Calculated properties

[RPBE+D3] CdTe (110) surface, 4.7 Å film: electron affinity = 3.02 eV; vs experimental value: CdTe (F-43m): electron affinity 4.28 eV (p-type)
[DFT (PBE)] Si₃GeSn₂ (112̄0) surface (P3m1), 8.4 Å film, hydrogen-capped: electron affinity = 3.49 eV
[DFT (PBE)] Ga₂SiTe (112̄0) surface (P3m1), 6.2 Å film: electron affinity = 4.43 eV
[r2SCAN+rVV10] In₂GaAl₂As₅ (112̄0) surface (R3m), 8.3 Å film: electron affinity = 3.94 eV
[DFT (PBEsol)] sphalerite (ZnS), (110)-oriented surface, 11.4 Å film: electron affinity = 3.68 eV; vs experimental value: electron affinity 3.8 eV ((110) face, photoemission ionisation energy minus band gap)
[LAK] Pb2STe (R-3m), (11-20) surface, 8.9 Å film: electron affinity = 3.30 eV
[HSE06@PBE] Ta2Mo2O11 (R-3m), sheet, 2 layers: electron affinity = 5.39 eV
[r2SCAN meta-GGA] CdZn₃O₄ (112̄0) surface (P3m1), 6.6 Å film: electron affinity = 4.63 eV
[DFT-LDA] GeBiSbTe₄ (R3m), 2D form, 1 layer: electron affinity = 4.37 eV
[HSE06 hybrid DFT] In₂NP (112̄0) surface (P3m1), 3.9 Å film: electron affinity = 3.49 eV
[PBE+D3(BJ)+SOC] zinc-blende MgSe (F-43m), (110) surface, 10.5 Å film: electron affinity = 3.42 eV
[HSE06@PBE] chalcopyrite AgGaS2 (I-42d), (110) surface, 8.2 Å film: electron affinity = 4.14 eV
[DFT (PBEsol)] Pb₅S₃Se₂ (112̄0) surface (R3̄m), 8.5 Å film: electron affinity = 3.50 eV
[DFT (PBE)] rock-salt ScN (110) surface (Fm3̄m), 16.0 Å film: electron affinity = 3.22 eV
[r2SCAN meta-GGA] Ag₂S (100) surface (P4₃2₁2), 8.9 Å film: electron affinity = 4.46 eV; vs experimental value: Ag2S (P21/c): electron affinity 3.66 eV
[PBE+D3] BiBr₃, 2D form: electron affinity = 4.29 eV
[DFT-LDA] Cd₃HgCl₅Br₃ (Cm), 2D form, 2 layers (remark: doubtful): electron affinity = 5.25 eV
[vdW-DF2] cubic diamond (C), (110)-oriented surface, 18.9 Å film, hydrogen-capped: electron affinity = 0.79 eV
[HSE06@PBE] GaAl2PAs2 (Imm2), (010) surface, 18.0 Å film: electron affinity = 3.98 eV
[revTPSS] MgI2, sheet: electron affinity = 2.66 eV
[DFT (PBE)] β-Ga₂O₃ (100) surface (C2/m), 11.9 Å film: electron affinity = 4.83 eV; vs experimental value: electron affinity 4 eV (single crystal, (100) face, photoemission spectroscopy)
[HSE06@PBE] BiSbTe3 (R3m), sheet, 1 layer (remark: doubtful): electron affinity = 4.05 eV
[DFT (PBEsol)] InAlSb2 (P3m1), (11-20) surface, 6.7 Å film: electron affinity = 4.52 eV
[DFT-LDA] ScInGaN₃ (112̄0) surface (P3m1), 9.5 Å film: electron affinity = 4.68 eV
[DFT (PBE)] In₃Al₂P₃As₂ (112̄0) surface (R3m), 6.2 Å film: electron affinity = 4.67 eV
[DFT (PBEsol)] Sn4GeSeTe4 (R3m), (11-20) surface, 6.5 Å film: electron affinity = 4.20 eV
[r2SCAN+D3(BJ)] InGaSSe (R3m), sheet, 2 layers (remark: doubtful): electron affinity = 4.79 eV
[vdW-DF-cx] InScAl₂O₆ (001) surface (P2₁/c), 5.1 Å film: electron affinity = 4.38 eV
[DFT (PBE)] ZnTe (110) surface, 10.9 Å film: electron affinity = 3.56 eV; vs experimental value: ZnTe (F-43m): electron affinity 3.5 eV (300 K)
[optB88-vdW] HfO₂, slab cut parallel to the (100) plane, about 7 Å thick: electron affinity = 2.31 eV
[HSE06 hybrid DFT] CdHgSSe (R3m), (11-20) surface, 8.6 Å film: electron affinity = 4.41 eV
[DFT (PBEsol)] InGaSb₂ (100) surface (Pmn2₁), 4.5 Å film: electron affinity = 3.86 eV